Calculated properties

## IrNiO4 (No. 109), (110)-oriented surface, 6.6 Å thick
PBEsol results
surface energy per unit area: 1.6 J/m^2

## PdSnSe2 (No. 166), (11-20)-oriented surface, 5.9 Å thick
rVV10 results
remark: doubtful: it includes the strain energy of another functional's geometry
surface energy per unit area: 0.6 J/m^2

## BaTeI (No. 71), (010)-oriented surface, 16.2 Å thick
PBEsol results
computed electronic band gap: 0.9 eV

## W2Si (No. 70), substitutional Ga impurity at the Si site (Ga_Si), 1 out of 12
r2SCAN results
N(E) within ~0.4 eV of EF: 0.465 states/eV per atom

## alpha-TeO2, substitutional W impurity at the Te site (W_Te), 1 out of 8
RS-DDH results
computed gap between the highest occupied and lowest unoccupied levels: 1.683 eV
total spin magnetic moment of the cell: 2 Bohr magnetons
maximum local spin moment: 1.511 Bohr magnetons

## θ-MnN (No. 139), substitutional Cd impurity at the Mn site (Cd_Mn), 1 out of 16
MACE-MPA-0 (machine-learned potential) results
ΔE_sub: 2.7 eV

## NaBaHgBi (No. 216)
r2SCAN results
formation enthalpy: -0.7 eV atom⁻¹

## Cu2ZnGeTe4 (No. 82), substitutional Sn impurity at the Te site (Sn_Te), 1 out of 16
r²SCAN+SOC results
remark: doubtful: it includes the strain energy of another functional's geometry
ΔE_sub: 1.4 eV

## CsHgInCl6 (No. 149), (11-20)-oriented surface, 10.1 Å thick
r2SCAN results
electron affinity: 4.4 eV

## BaScAgS2Se (No. 63)
MS-B86bl results
remark: doubtful: it includes the strain energy of another functional's geometry
formation enthalpy: -1.5 eV atom⁻¹

## YSc2N3 (Cmcm), (100) surface, 11.4 Å film
HSE06 results
computed Eg (direct): 1.908 eV

## Ta2CuPtPd12 (I4/mmm)
HSE06 results
N(E) within ~0.4 eV of EF: 0.374 states/eV per atom

## In2S3 (No. 70)
PBEsol results
atomic volume: 23 Å^3/atom
experimental value: In2S3 (R-3c): volume 21.83 Å³/atom (diffraction)

## Ca2AsI (No. 166), (11-20)-oriented surface, 10.8 Å thick
r2SCAN results
surface energy per unit area: 0.8 J/m^2

## Sc3PdGa2, slab cut parallel to the (101) plane, film thickness ~9 Å, {310}-oriented with respect to the parent cubic axes, In in place of the outermost Ga
PBEsol results
mean distance to the closest neighbouring atom: 2.796 angstrom
vertical distance between the top and bottom atoms: 8.847 angstrom
nearest-neighbor distance between a substituted site and the rest of the film: 3.011 angstrom

## YNi4Ga2Al (No. 166)
HSE06 results
N(E) within ~0.2 eV of EF: 0.328 states/eV per atom

## Cu3P2O8 (No. 146), neutral H at an interstitial site (H_i), periodic cell with 26 atoms
r2SCAN results
remark: not the ground state
computed maximum bandgap in the neighbourhood of the Fermi energy: 2.152 eV
computed gap between the highest occupied and lowest unoccupied levels: 0.000 eV

## Al2BAs3 (No. 44), (010)-oriented surface, 5.7 Å thick
HSE06 results
mean distance to the closest neighbouring atom: 2.243 angstrom
separation of the film's two opposite outermost atomic planes: 3.895 angstrom
shortest interatomic contact: 2.154 angstrom

## Mg2LaSnGe (No. 107), (100)-oriented surface, 13.2 Å thick
r2SCAN results
surface energy per unit area: 1.1 J/m^2

## HfTiZnGa (No. 119), (100)-oriented surface, 6.2 Å thick
r2SCAN results
E_vac − EF: 4.0 eV

## HfPtCuIn (No. 216), (110)-oriented surface, 4.6 Å thick
HSE06 results
computed electronic band gap: 0.0 eV

## ordered HgSe0.2Te0.8 (No. 82)
PBEsol results
atomic volume: 33 Å^3/atom

## Ca2Cu4ZnGe3 (No. 115)
r2SCAN results
N(E) within ~0.4 eV of EF: 0.385 states/eV per atom

## NbTa4Mo4 (No. 44)
HSE06 results
formation enthalpy: -0.2 eV atom⁻¹